Ni6AuIn4Bi (P-6m2), Cd substituting for In (site 2 of 3), 1 in 12
functional: r2SCAN
energy of substitution: 0.65 eV

titanium tin tantalum selenide (TiSnTaSe6) (P3m1), I_Se defect (site 6 of 6), 1 in every 24 substituted
functional: r2SCAN
remark: doubtful: it includes the strain energy of another functional's geometry
energy of substitution: -0.06 eV

Sr2CaP2O8 (R-3m)
functional: G0W0+BSE
binding energy of the lowest Q = 0 exciton: 0.707 eV
energy of the lowest optically active exciton: 8.004 eV
index of refraction n at a wavelength of 589 nm accounting for electron-hole attraction: 1.736

Nb2Tl5S4Br9 (C2/m), Pb_Tl defect (6-fold site), 1 in every 10 substituted
functional: HSE06
energy of substitution: 1.53 eV

anticotunnite Li2O
functional: DD-r2SCANH
calculated largest energy gap near the Fermi level: 9.443 eV
calculated HOMO-LUMO energy gap ΔEHL: 9.443 eV
measured: Li2O (Fm-3m): optical gap 6.6 eV (optical absorption)

lanthanum rhodium silicide (La2RhSi3) (P6/mmm), Al_Si defect, 1 in every 12 substituted
functional: LDA
DOS near EF (about ±0.4 eV): 0.525 states/eV per atom

Ta2MoRh9 (P4/mmm), neutral Mo vacancy, 48-atom cell, from the pure elements
functional: BEEF-vdW
remark: doubtful: it includes the strain energy of another functional's geometry
ΔEf: 1.80 eV

Mg3Ga2Al intermetallic (Ibam)
functional: r2SCAN
E_form: -0.11 eV per atom

K2PdZnCdCl8 (Cm)
functional: rev-vdW-DF2
remark: doubtful
direction-averaged hole mass mh (harmonic mean): 3.685 m₀

sodium cadmium arsenide (NaCd4As3) (R-3m), (11-20) surface, t_film = 4.4 Å
functional: PBEsol
IP: 4.47 eV

Ni2CuAl3 intermetallic (P21/m), neutral Cu_Ni defect (site 2 of 2), cell size N_atoms = 24
functional: PBEsol
DOS near EF (about ±0.4 eV): 0.270 states/eV per atom

Ga4Se3S (C2/m)
functional: r2SCAN+rVV10
calculated direct gap Eg,dir: 1.583 eV

Cd4HgSTe4 (R3m), P substituting for S, 1 in 4
functional: r2SCAN
unit cell dimension a: 4.524 Å
lattice constant c: 56.09 Å
average bond length at the dopant site (4 nearest neighbors): 2.548 Å
ΔV/V (per-atom volumes): -0.216 %

matlockite-type BaFI (P4/nmm), (100) surface, t_film = 4.6 Å
functional: PBEsol
CBM depth below vacuum: 2.27 eV

calcium manganese ruthenium silicide (CaMnRuSi2) (I-4m2), (100) surface, t_film = 6.0 Å
functional: PET-OMat-S (machine-learned potential)
γ_surf: 1.69 J/m²

Ti2Sn intermetallic (I4/mmm), (001) surface, t_film = 4.5 Å
functional: r2SCAN
average nearest-neighbour interatomic distance: 2.660 Å
distance between the top and bottom atomic planes of the slab: 2.602 Å
minimum atomic pair distance r_min: 2.602 Å

As2SSe2 (R-3m), sheet, 2 layers
functional: HSEsol
calculated Eg: 1.09 eV
measured: bulk As2SSe2 (amorphous): optical gap 1.62 eV (298 K, photon energy where absorption coefficient is about 8 cm-1, optical transmission)

MnP-type IrSi, (010) surface, t_film = 6.5 Å
functional: PBEsol
DOS near EF (about ±0.2 eV): 0.472 states/eV per atom

LaY4Al2 intermetallic (R-3m), (10-11) surface, t_film = 4.5 Å
functional: HISS
DOS near EF (about ±0.2 eV): 1.045 states/eV per atom

Cd2ZnS2Te (P3m1)
functional: SCAN
calculated largest energy gap near the Fermi level: 0.683 eV
calculated HOMO-LUMO energy gap ΔEHL: 0.683 eV

WAl4 intermetallic (Cm), In_W defect (11-fold site), 1 in every 9 substituted
functional: r2SCAN
DOS near EF (about ±0.4 eV): 0.248 states/eV per atom

copper gallium oxide (CuGa5O8) (F-43m), neutral V_O defect (next to 1 Cu and 3 Ga), relative to the pure elements, supercell of 28 atoms
functional: PBEsol
ΔEf: 3.86 eV

Y3Mn2Ge7 (P2/m)
functional: HSE06
DOS near EF (about ±0.4 eV): 0.431 states/eV per atom

Hf3Zr3C4N2 (P-3m1), neutral Hf vacancy (next to 6 C), 36-atom cell
functional: OFR2
DOS near EF (about ±0.4 eV): 0.193 states/eV per atom

ordered Hg0.4Zn0.6Se (Imm2)
functional: LDA
remark: doubtful: it includes the strain energy of another functional's geometry
E_form: -0.45 eV per atom

Co3Pt4Cu (P4/mmm), (110) surface, 7.6 Å film
functional: HISS
remark: doubtful: the cells may be in different spin or electronic states, so their differences needn't come from the stated change
DOS near EF (about ±0.2 eV): 0.263 states/eV per atom
spin polarization ratio near the Fermi energy: -27.39 %
maximum local spin moment: 2.618 μB

BaAuIn2Ge (I4mm), neutral Au vacancy, 25-atom cell
functional: r2SCAN+SOC
DOS near EF (about ±0.4 eV): 0.358 states/eV per atom

TaNb7As3P5 (C2), neutral V_Nb defect (site 1 of 4), cell size N_atoms = 32
functional: optB88-vdW
calculated HOMO-LUMO energy gap ΔEHL: 0.000 eV

BaMgO2 (P4/nmm), H substituting for O (6-fold site), 1 in 16
functional: PBEsol+D3
remark: doubtful
total spin moment ms of the cell: 0.001 μB
maximum local spin moment: 0.000 μB

orthorhombic LaVO3, P_O defect (5-fold site), 1 in every 24 substituted
functional: PBEsol
remark: not the ground state; doubtful: the moment doesn't fit the electron count, so bands are partly filled on this k-mesh
DOS near EF (about ±0.4 eV): 0.508 states/eV per atom
spin polarization ratio near the Fermi energy: 77.10 %
total spin moment ms of the cell: 14.82 μB
maximum local spin moment: 1.484 μB

KLaGeSe4 (P21), neutral Se vacancy (site 1 of 4), 28-atom cell, from the pure elements
functional: HSE06
remark: doubtful: it includes the strain energy of another functional's geometry
ΔEf: 1.73 eV

AgIn2Sn2 intermetallic (I4mm), (110) surface, t_film = 11.5 Å
functional: HISS
work function: 4.10 eV